Benchmark for GdAu4Al8Si (I4/mmm)

### Lattice constant a
| source | value | notes |
|---|---|---|
| PBE+U | 6.02 Å | calculated |
| measured | 5.979 Å | X-ray diffraction |

### Lattice constant c
| source | value | notes |
|---|---|---|
| PBE+U | 28.94 Å | calculated |
| measured | 28.627 Å | X-ray diffraction |